Calculated properties

Within PBE, AlB3N4 (P-43m, no. 215) (+4.5% [111] uniaxial strain) is found to have an atomic volume of 7 Å³/atom.
MnSi (manganese monosilicide) (Pm-3m, no. 221) was studied in SevenNet-l3i5 (machine-learned potential), where its atomic volume equals 11 Å³/atom. As measured, MnSi (P213) has a volume of 11.82 Å³/atom (diffraction).
CInNZr (P4/mmm, no. 123) was studied in AM05, where its atomic volume equals 13 Å³/atom.
Within SevenNet-l3i5 (machine-learned potential), HfN2Sr (P4/nmm, no. 129) (pressurized to 20 GPa) is found to have an atomic volume of 15 Å³/atom.